Benchmark for KCu2TaSe4 (Ama2)

### Volume
| source | value | notes |
|---|---|---|
| r2SCANh | 26.34 Å³/atom | calculated |
| r2SCAN+rVV10 | 25.32 Å³/atom | calculated |
| PBE | 27.24 Å³/atom | calculated |
| HSE06 | 27.24 Å³/atom | calculated |
| PET-MAD-S 1.6 (machine-learned potential) | 26.21 Å³/atom | calculated |
| PBEsol | 24.85 Å³/atom | calculated |
| r2SCAN | 26.26 Å³/atom | calculated |
| experiment | 25.52 Å³/atom | diffraction |